Simulation summary

1. rubidium scandium oxide (RbScO2) (space group I-42d): SevenNet-0 (machine-learned potential) polycrystalline shear modulus in the Voigt-Reuss-Hill approximation 19.15 GPa, polycrystalline Young's modulus (Hill) 50.33 GPa, elastic tensor component C11 83.50 GPa, elastic tensor component C12 24.51 GPa, elastic tensor component C13 37.29 GPa, elastic tensor component C33 48.74 GPa
2. intermetallic V5W4Cr (space group P4/mmm): PET-OMat-S (machine-learned potential) polycrystalline shear modulus in the Voigt-Reuss-Hill approximation 50.48 GPa, polycrystalline Young's modulus (Hill) 141.1 GPa, elastic tensor component C11 347.1 GPa, elastic tensor component C12 171.2 GPa, elastic tensor component C13 171.1 GPa, elastic tensor component C33 347.8 GPa
3. barium palladium aluminum silicide (BaPdAlSi2) (space group I-4m2): PET-OMAD-S (machine-learned potential) polycrystalline shear modulus in the Voigt-Reuss-Hill approximation 41.02 GPa, polycrystalline Young's modulus (Hill) 105.1 GPa, elastic tensor component C11 136.2 GPa, elastic tensor component C12 41.43 GPa, elastic tensor component C13 62.37 GPa, elastic tensor component C33 113.8 GPa
4. MgYCo4 (space group F-43m): SevenNet-l3i5 (machine-learned potential) polycrystalline shear modulus in the Voigt-Reuss-Hill approximation 35.78 GPa, polycrystalline Young's modulus (Hill) 96.61 GPa, elastic tensor component C11 141.4 GPa, elastic tensor component C12 90.40 GPa, elastic tensor component C44 44.88 GPa, ω_max(Γ) of the simulation cell 268.2 1/cm
5. La5CS4 (space group I4/m): MACE-MPA-0 (machine-learned potential) polycrystalline shear modulus in the Voigt-Reuss-Hill approximation 38.94 GPa, polycrystalline Young's modulus (Hill) 99.45 GPa, elastic tensor component C11 146.2 GPa, elastic tensor component C12 45.37 GPa, elastic tensor component C13 29.48 GPa, elastic tensor component C33 168.3 GPa
6. ordered Hg0.2Mg0.4Zn0.4Se0.2Te0.8 (space group Cm): PET-OMat-S (machine-learned potential) polycrystalline shear modulus in the Voigt-Reuss-Hill approximation 15.97 GPa, polycrystalline Young's modulus (Hill) 42.07 GPa, ω_max(Γ) of the simulation cell 283.4 1/cm, enthalpy of mixing ΔH_mix from the R3m end members HgZn4SeTe4 and HgMg4SeTe4 7.744 meV per atom, νH 0.318, longitudinal sound velocity vl (polycrystalline) 3.422 km s⁻¹
7. ordered Ag2Al0.75Ga0.25 (space group Cm): PET-MAD-S 1.6 (machine-learned potential) polycrystalline shear modulus in the Voigt-Reuss-Hill approximation 18.29 GPa, polycrystalline Young's modulus (Hill) 51.11 GPa, ω_max(Γ) of the simulation cell 233.9 1/cm, enthalpy of mixing ΔH_mix from the Cmmm end members Ag2Al and Ag2Ga 3.408 meV per atom, νH 0.397, longitudinal sound velocity vl (polycrystalline) 3.567 km s⁻¹
8. intermetallic Mg3La2YAg3 (space group Amm2): PET-OMat-S (machine-learned potential) polycrystalline shear modulus in the Voigt-Reuss-Hill approximation 13.17 GPa, polycrystalline Young's modulus (Hill) 36.18 GPa, ω_max(Γ) of the simulation cell 228.8 1/cm, enthalpy of mixing ΔH_mix from the P-62m end members MgLaAg and MgYAg 5.067 meV per atom, νH 0.373, longitudinal sound velocity vl (polycrystalline) 3.438 km s⁻¹
9. intermetallic Cr5Mn (space group C2/m): MEAM (force field) polycrystalline shear modulus in the Voigt-Reuss-Hill approximation 88.24 GPa, polycrystalline Young's modulus (Hill) 227.5 GPa, νH 0.289, longitudinal sound velocity vl (polycrystalline) 6.416 km s⁻¹, polycrystalline transverse sound velocity 3.495 km s⁻¹, θD from elastic constants 506.1 K
10. Cs2YbCl4 (space group I4/mmm): PET-OMat-S (machine-learned potential) polycrystalline shear modulus in the Voigt-Reuss-Hill approximation 6.31 GPa, polycrystalline Young's modulus (Hill) 16.76 GPa, elastic tensor component C11 42.55 GPa, elastic tensor component C12 5.53 GPa, elastic tensor component C13 6.56 GPa, elastic tensor component C33 26.94 GPa
11. rhombohedral bismuth(III) iodide: rVV10 polycrystalline shear modulus in the Voigt-Reuss-Hill approximation 7.22 GPa, polycrystalline Young's modulus (Hill) 18.55 GPa, elastic tensor component C11 25.93 GPa, elastic tensor component C12 9.34 GPa, elastic tensor component C13 8.98 GPa, elastic tensor component C33 23.01 GPa
12. intermetallic LaScPt2Zn (space group I-4m2): PET-OMAD-S (machine-learned potential) polycrystalline shear modulus in the Voigt-Reuss-Hill approximation 12.00 GPa, polycrystalline Young's modulus (Hill) 34.66 GPa, elastic tensor component C11 111.3 GPa, elastic tensor component C12 107.3 GPa, elastic tensor component C13 85.71 GPa, elastic tensor component C33 160.2 GPa
13. digallium trisulfide (space group I41md): PBEsol polycrystalline shear modulus in the Voigt-Reuss-Hill approximation 18.11 GPa, polycrystalline Young's modulus (Hill) 45.24 GPa, elastic tensor component C11 74.68 GPa, elastic tensor component C12 13.19 GPa, elastic tensor component C13 11.69 GPa, elastic tensor component C33 51.94 GPa
14. TaCoCuAl (space group F-43m): MACE-MPA-0 (machine-learned potential) polycrystalline shear modulus in the Voigt-Reuss-Hill approximation 57.56 GPa, polycrystalline Young's modulus (Hill) 158.5 GPa, elastic tensor component C11 248.8 GPa, elastic tensor component C12 196.7 GPa, elastic tensor component C44 97.07 GPa, νH 0.377
15. intermetallic Co2Ni5Pd (space group Pm): MACE-MPA-0 (machine-learned potential) polycrystalline shear modulus in the Voigt-Reuss-Hill approximation 96.73 GPa, polycrystalline Young's modulus (Hill) 250.8 GPa, ω_max(Γ) of the simulation cell 290.6 1/cm, enthalpy of mixing ΔH_mix from the R-3m end members CoNi3 and CoPd3 35.07 meV per atom, νH 0.296, longitudinal sound velocity vl (polycrystalline) 6.005 km s⁻¹
16. CaMgC3 (space group Pmn21): Hartree-Fock polycrystalline shear modulus in the Voigt-Reuss-Hill approximation 33.73 GPa, polycrystalline Young's modulus (Hill) 87.50 GPa, ω_max(Γ) of the simulation cell 1849 1/cm, νH 0.297, longitudinal sound velocity vl (polycrystalline) 7.373 km s⁻¹, polycrystalline transverse sound velocity 3.961 km s⁻¹
17. Sc2N (space group R-3m): SevenNet-0 (machine-learned potential) polycrystalline shear modulus in the Voigt-Reuss-Hill approximation 48.67 GPa, polycrystalline Young's modulus (Hill) 132.0 GPa, elastic tensor component C11 342.8 GPa, elastic tensor component C12 192.8 GPa, elastic tensor component C13 87.22 GPa, elastic tensor component C33 147.9 GPa
18. tetragonal calcium wolframate: r2SCAN polycrystalline shear modulus in the Voigt-Reuss-Hill approximation 38.00 GPa, polycrystalline Young's modulus (Hill) 99.21 GPa, elastic tensor component C11 152.5 GPa, elastic tensor component C12 68.30 GPa, elastic tensor component C13 48.09 GPa, elastic tensor component C33 135.7 GPa [measured: shear modulus 37.18 GPa (tetragonal, 295 K, Hill average of measured adiabatic single-crystal elastic constants), Young's modulus 96 GPa, C11 141 GPa (scheelite, single crystal, 298 K), C12 65.2 GPa (1.5 K, ultrasound velocities), C13 50.4 GPa (single crystal, 293 K), C33 130.18 GPa (single crystal)]
19. ZrTiSiGe (space group Pm): PET-OMat-S (machine-learned potential) polycrystalline shear modulus in the Voigt-Reuss-Hill approximation 72.44 GPa, polycrystalline Young's modulus (Hill) 183.5 GPa, νH 0.267, longitudinal sound velocity vl (polycrystalline) 6.244 km s⁻¹, polycrystalline transverse sound velocity 3.522 km s⁻¹, θD from elastic constants 453.2 K
20. ordered Si0.5Ge0.4Sn0.1 (space group C2): PET-MAD-S 1.6 (machine-learned potential) polycrystalline shear modulus in the Voigt-Reuss-Hill approximation 45.34 GPa, polycrystalline Young's modulus (Hill) 112.7 GPa, νH 0.243, HV (empirical estimate) 6.846 GPa
21. In7P6As (space group Cm): PET-OMat-S (machine-learned potential) polycrystalline shear modulus in the Voigt-Reuss-Hill approximation 30.30 GPa, polycrystalline Young's modulus (Hill) 77.14 GPa, νH 0.273, HV (empirical estimate) 4.576 GPa
22. ordered Hf0.5Ti1.5C (space group P-3m1): PET-OMat-S (machine-learned potential) polycrystalline shear modulus in the Voigt-Reuss-Hill approximation 49.57 GPa, polycrystalline Young's modulus (Hill) 131.9 GPa, elastic tensor component C11 321.0 GPa, elastic tensor component C12 67.54 GPa, elastic tensor component C13 47.42 GPa, elastic tensor component C33 222.1 GPa
23. intermetallic Ag5Al2 (space group R-3m): EAM (force field) polycrystalline shear modulus in the Voigt-Reuss-Hill approximation 30.73 GPa, polycrystalline Young's modulus (Hill) 83.79 GPa, elastic tensor component C11 154.0 GPa, elastic tensor component C12 82.01 GPa, elastic tensor component C13 72.36 GPa, elastic tensor component C33 158.2 GPa
24. barium copper chromium sulfide (BaCuCrS3) (space group P21/m): SevenNet-0 (machine-learned potential) polycrystalline shear modulus in the Voigt-Reuss-Hill approximation 22.65 GPa, polycrystalline Young's modulus (Hill) 58.96 GPa, ω_max(Γ) of the simulation cell 295.6 1/cm, νH 0.301, longitudinal sound velocity vl (polycrystalline) 4.136 km s⁻¹, polycrystalline transverse sound velocity 2.205 km s⁻¹